Computed values

As measured, In0.75Ga0.25As (alloy, F-43m) has an electron mass of 0.039 m_e (30 nm, 4.2 K, far-infrared cyclotron resonance). We ran r²SCAN+rVV10 on luzonite-type In0.75Ga0.25As (space group No. 215) and found that its minimum directional electron effective mass is 0.03 mₑ, its largest principal value of the conduction-band effective mass tensor is 0.03 mₑ, its CB to CB+1 separation ΔE at the CBM k-point is 1.54 eV, its minimum CB to CB+1 separation ΔE_min around the CBM is 1.44 eV, its energy of the lowest opposite-spin conduction state above the conduction band minimum is 0.00 eV and its lowest hole effective mass in any crystal direction is 0.45 mₑ. When wurtzite-stannite Cu2CdGeS4 (space group Pmn21) (temperature: 300, carriers: holes, doping: 19) is calculated with r²SCAN, the longitudinal elastic modulus (AMSET input) is 112 GPa. We ran r²SCAN on RbCuHfTe3 (space group No. 11) and found that its G is 14 GPa and its E is 35 GPa. As measured, Y3Ga5O12 (Ia-3d) has a static permittivity of 11.56 (microwave dielectric ceramic). We ran r²SCANh on Y3Ga5O12 (space group Ia-3d) and found that its ε(0) is 12. We ran r²SCAN on CaCu3Mn2Ru2O12 (space group No. 12) and found that its intermediate principal plasma energy normalized to the largest is 0.78, its solar absorption efficiency of a flat surface is 67 %, its visible light transmittance of a film 10 nm thick is 49 %, its plasmonic quality factor −ε_1/ε_2 at 633 nm is 0.00, its optical reflectance for 633 nm light is 31 % and its difference in reflectivity between polarization directions at a wavelength of 633 nm is 6 points. When Th3Co2Sn7 (space group No. 65) is calculated with r²SCAN, the net magnetization is 0.0 Bohr magnetons per atom. We ran HSE06 on Ba2Fe2OS2F2 (space group I4/mmm) and found that its computed band gap is 3.2 eV. We ran r²SCAN+U+rVV10 on Li4Co3Ti3Sb2O16 (space group Cm) and found that its G is 69 GPa and its E is 178 GPa. We ran r²SCAN on Pt3Bi2Se2 (space group C2/m) and found that its formation energy from the elements is -0.3 eV atom⁻¹. We ran GGA-PBEsol on a (11-23) slab of Hf3O (space group No. 167) and found that its WF is 3.9 eV. When a (31-3) slab of ordered Mg0.75Zn0.25O (space group No. 8) is calculated with r²SCAN, the surface energy σ is 1.4 J/m². When cadmium thiogallate (CdGa2S4) is calculated with full matrix elements in PBEsol, on HSE06's bands, the full-matrix-element electron mobility is 270 cm²/Vs. We ran r²SCAN on Ta5Ga3B (space group No. 193) and found that its net magnetization is 0.0 Bohr magnetons per atom. When MnFeB2 (space group No. 38) is calculated with r²SCAN, from the optical spectrum, the free-carrier plasma energy is 5.02 eV. We ran r²SCAN on a (001) slab of Ag2CdSiS4 (space group No. 121) and found that its valence band maximum below the vacuum level is 5.2 eV. We ran r²SCAN on the (211) surface of Sr3SiO5 (space group P4/ncc) and found that its surface energy σ is 1.2 J/m². When SrAl2As2O7 (space group No. 167) (temperature: 300) is calculated with r²SCAN, the largest principal value of the lattice thermal conductivity tensor at room temperature calculated with the r²SCAN functional is 4.33 W/(m K), the isotopically pure average lattice thermal conductivity at room temperature (r2SCAN, BTE) is 3.72 W/(m K), the four-phonon scattering fraction for heat-carrying modes at room temperature from the Boltzmann transport equation with r2SCAN is 10.0 %, the thermal-conductivity-weighted median phonon mean free path at room temperature from r2SCAN BTE calculations is 19.4 nm, the κ_lat along the a axis at room temperature from the phonon Boltzmann equation in r2SCAN is 4.33 W/(m K) and the component of the lattice thermal conductivity tensor along b at room temperature (DFT-r2SCAN, BTE) is 4.33 W/(m K). When CdZn2O3 (space group No. 9) is calculated with Boltzmann equation in r²SCAN, the off-diagonal share of the lattice thermal conductivity at room temperature from r2SCAN Boltzmann transport is 2.11 %, the ratio of maximum to minimum directional lattice thermal conductivity at room temperature from the Boltzmann transport equation with the r2SCAN functional is 1.19, the minimum over directions of the lattice thermal conductivity κ_l at room temperature from r2SCAN Boltzmann transport is 9.23 W/(m K), the mode-averaged phonon linewidth normalized by frequency at room temperature with the r2SCAN meta-GGA is 1.0 % and the avg. lattice thermal conductivity (LTC) at room temperature with the r2SCAN meta-GGA is 10.18 W/(m K). We ran r²SCAN on Y3TeSe3 (space group No. 214) and found that its formation energy from the elements is -2.0 eV atom⁻¹. We ran the Boltzmann equation for a metal (on r²SCAN's electron-phonon coupling, with PBEsol's spin-orbit correction) on Ta4W3Ru (space group No. 229) (spin-orbit: if heavy) and found that its r2SCAN electron-phonon resistivity at room temperature, SOC-corrected where applicable is 6.30 μΩ·cm, its phonon-limited resistivity along the most conductive direction at room temperature is 6.30 μΩ·cm, its maximum-to-minimum directional resistivity ratio is 1.00, its electron MFP at room temperature (r²SCAN, incl. SOC correction if any) is 25.3 nm, its electron Drude lifetime τ_D at room temperature from r2SCAN, with spin–orbit correction if any is 28.9 fs and its r2SCAN resistivity of a square wire of width 8 nm at room temperature, including any spin-orbit correction is 25.9 μΩ·cm. When ordered AgGaTe0.5S1.5 (space group No. 5) is calculated with strained cells' levels (r²SCAN, without spin-orbit coupling), the deformation potential E_def of the valence band is 2.3 eV. We ran r²SCAN's bands fitted to HSE06's (with spin-orbit coupling) on Ga4GeSb2Se (space group I-4) (temperature: 600, bands: hse06, carriers: electrons, doping: 19) and found that its HSE06+SOC band gap of the bands used is 0.70 eV. We ran r²SCAN on NiGeF6 (space group R-3) and found that its maximum local magnetic moment is 1.74 μ_B, its saturation magnetisation μ_0M_s is 0.00 T and its min(E_non-FM) − E_FM is -1 meV per magnetic atom. We ran r²SCAN on ruthenium monophosphide (space group No. 14) and found that its cell volume per atom is 13 Å3/atom.